First-principles data

PtAu [R-3m] by LAK → density of electronic states g(E) within roughly 0.2 eV on either side of the Fermi level 0.483 states/eV per atom, mean Fermi velocity ⟨v_F⟩ 7.518 10⁵ m/s
Pt2ZnAg [P4/mmm] by DFT-PBE → density of electronic states g(E) within roughly 0.2 eV on either side of the Fermi level 0.485 states/eV per atom, G_H 57.97 GPa, VRH-averaged elastic modulus E 156.3 GPa, second-order elastic constant C11 215.3 GPa, second-order elastic constant C12 137.9 GPa, second-order elastic constant C13 157.4 GPa
CuAu-type MgIn, (110) biaxial strain, ε = +2% by WC → density of electronic states g(E) within roughly 0.2 eV on either side of the Fermi level 0.410 states/eV per atom, mean Fermi velocity ⟨v_F⟩ 12.52 10⁵ m/s, energy relative to the unstrained structure 4.994 meV per atom, mean biaxial stress (tension positive) 1.676 GPa
double perovskite barium iron molybdate, under 4.5 GPa by DFT-PBE → density of electronic states g(E) within roughly 0.2 eV on either side of the Fermi level 0.193 states/eV per atom, spin polarization around the Fermi energy -100 %, maximum local spin moment 3.707 μB [expt.: Ba2FeMoO6 (Fm-3m): ordered moment = 4.1 μB (for Fe, give or take 0.1, at 10 K, by neutron diffraction, on a powder)]
Pt [Fm-3m] by PBE+SOC → density of electronic states g(E) within roughly 0.2 eV on either side of the Fermi level 1.581 states/eV per atom, mean Fermi velocity ⟨v_F⟩ 4.054 10⁵ m/s
rhombohedral iron platinum (FePt) [R-3m, #166] by AM05 → density of electronic states g(E) within roughly 0.2 eV on either side of the Fermi level 0.768 states/eV per atom, mean Fermi velocity ⟨v_F⟩ 4.405 10⁵ m/s, spin polarization around the Fermi energy -50.37 %, maximum local spin moment 2.828 μB [expt.: FePt (CuAuI type, P4/mmm): ordered moment = 2.8 μB (for Fe, 300 K, atomically ordered)]
cubic Sc3LaN [Pm-3m, #221] by rSCAN → density of electronic states g(E) within roughly 0.2 eV on either side of the Fermi level 1.355 states/eV per atom
SnSiGe2 [R3m], -2.4% uniaxial strain along [0001] by DFT (LDA) → density of electronic states g(E) within roughly 0.2 eV on either side of the Fermi level 0.072 states/eV per atom
hexagonal Nb2AlC [P6_3/mmc, #194], fixed Zr2AlC cell by r2SCAN+rVV10 → density of electronic states g(E) within roughly 0.2 eV on either side of the Fermi level 0.475 states/eV per atom
rhombohedral HfNb2TaC4 [R3m, #160] by optB88-vdW → density of electronic states g(E) within roughly 0.2 eV on either side of the Fermi level 0.312 states/eV per atom
FeCoNi2B2 [Fmm2], -1.2% uniaxial strain along [010] by DFT-PBEsol → density of electronic states g(E) within roughly 0.2 eV on either side of the Fermi level 0.958 states/eV per atom, spin polarization around the Fermi energy -35.44 %, maximum local spin moment 1.679 μB, energy relative to the unstrained structure 1.048 meV per atom, σ (uniaxial, tension positive) -3.350 GPa
rhombohedral AgCu5AlSn [R3m, #160] by RPBE → density of electronic states g(E) within roughly 0.2 eV on either side of the Fermi level 0.270 states/eV per atom
tetragonal MgAl2 [I4/mmm, #139], under 4 GPa by revPBE → density of electronic states g(E) within roughly 0.2 eV on either side of the Fermi level 0.405 states/eV per atom, mean Fermi velocity ⟨v_F⟩ 10.34 10⁵ m/s
P [Cmce], at 2 GPa by r2SCAN+D3(BJ) (remark: doubtful: it relaxed to a cell whose proportions differ from the given one's by over 8%) → density of electronic states g(E) within roughly 0.2 eV on either side of the Fermi level 0.024 states/eV per atom
trigonal WMoN2 [P3m1, #156] by DFT (LDA) → density of electronic states g(E) within roughly 0.2 eV on either side of the Fermi level 0.639 states/eV per atom
hexagonal TiMoSe2Te2 [P-6m2, #187] by DFT (LDA) → density of electronic states g(E) within roughly 0.2 eV on either side of the Fermi level 0.466 states/eV per atom
orthorhombic TaRuIrCo [Pmmm, #47] by TPSS → density of electronic states g(E) within roughly 0.2 eV on either side of the Fermi level 0.813 states/eV per atom, mean Fermi velocity ⟨v_F⟩ 3.942 10⁵ m/s
SnSi3C2Ge2 [Pmm2], +1.6% biaxial strain in the (001) plane by GFN1-xTB (tight binding) → density of electronic states g(E) within roughly 0.2 eV on either side of the Fermi level 0.169 states/eV per atom, energy relative to the unstrained structure 4.034 meV per atom, mean biaxial stress (tension positive) 2.289 GPa
trigonal CrNiTe2 [P-3m1, #164], uniaxial [11-20] strain of -1.5% by DFT-PBE → density of electronic states g(E) within roughly 0.2 eV on either side of the Fermi level 0.616 states/eV per atom, mean Fermi velocity ⟨v_F⟩ 3.949 10⁵ m/s, spin polarization around the Fermi energy 36.64 %, maximum local spin moment 2.639 μB, energy relative to the unstrained structure 0.782 meV per atom, σ (uniaxial, tension positive) -0.989 GPa
eta-AuSn4 [Ccce, #68], +1.6% (010) biaxial strain, out-of-plane dimension fixed by DFT-PBE → density of electronic states g(E) within roughly 0.2 eV on either side of the Fermi level 0.463 states/eV per atom, mean biaxial stress (tension positive) 1.543 GPa
tetragonal Au2In [I4/mmm, #139], fixed Au2Al cell by DFT (LDA) → density of electronic states g(E) within roughly 0.2 eV on either side of the Fermi level 0.234 states/eV per atom, mean Fermi velocity ⟨v_F⟩ 12.43 10⁵ m/s
Sr2CoVO6 [P4/mmm], at 4 GPa by DFT-PBEsol → density of electronic states g(E) within roughly 0.2 eV on either side of the Fermi level 0.415 states/eV per atom, spin polarization around the Fermi energy -59.96 %
rhombohedral PbSi4C3Ge2 [R3m, #160], under 6 GPa by r2SCAN+rVV10 → density of electronic states g(E) within roughly 0.2 eV on either side of the Fermi level 0.153 states/eV per atom
tetragonal InBSb2 [P-4m2, #115], +3% (100) biaxial strain, out-of-plane dimension fixed by PBE+D4 → density of electronic states g(E) within roughly 0.2 eV on either side of the Fermi level 0.177 states/eV per atom, mean Fermi velocity ⟨v_F⟩ 4.635 10⁵ m/s, energy relative to the unstrained structure 20.14 meV per atom, mean biaxial stress (tension positive) 3.734 GPa
orthorhombic Cd2Sn2S3Te [Pmmm, #47], under 1 GPa by DFT-PBE → density of electronic states g(E) within roughly 0.2 eV on either side of the Fermi level 0.200 states/eV per atom
monoclinic PdNi3Ge4 [Pm, #6] by DFT-r2SCAN → density of electronic states g(E) within roughly 0.2 eV on either side of the Fermi level 0.266 states/eV per atom
rock-salt HfN [Fm-3m] by PBE+SOC → density of electronic states g(E) within roughly 0.2 eV on either side of the Fermi level 0.306 states/eV per atom, mean Fermi velocity ⟨v_F⟩ 10.58 10⁵ m/s
orthorhombic WTiO4 [Cmmm, #65], (010) biaxial strain, ε = +1% by DFT-PBEsol → density of electronic states g(E) within roughly 0.2 eV on either side of the Fermi level 0.612 states/eV per atom, energy relative to the unstrained structure 3.935 meV per atom, mean biaxial stress (tension positive) 6.093 GPa
tetragonal EuNi2As2 [I4/mmm, #139], +1.6% (001) biaxial strain, out-of-plane dimension fixed by DFT-PBE (remark: doubtful) → density of electronic states g(E) within roughly 0.2 eV on either side of the Fermi level 0.973 states/eV per atom, spin polarization around the Fermi energy 48.15 %
monoclinic PtPdTe4 [C2/m, #12], (001) biaxial strain, ε = +0.8% by optB88-vdW → density of electronic states g(E) within roughly 0.2 eV on either side of the Fermi level 0.453 states/eV per atom
trigonal NaMgGa2Ge2 [P3m1, #156] by DFT-PBE → density of electronic states g(E) within roughly 0.2 eV on either side of the Fermi level 0.277 states/eV per atom
B3N2P [P3m1] by DFT (LDA) → density of electronic states g(E) within roughly 0.2 eV on either side of the Fermi level 0.055 states/eV per atom